First-principles data

In the lab, bulk SnS2 (P-3m1) shows a smallest direct gap of 2.88 eV (optical measurement). According to PBEsol, an atomically thin sheet of 4H-tin disulfide (2 ML) has a calculated smallest direct gap of 1.594 eV.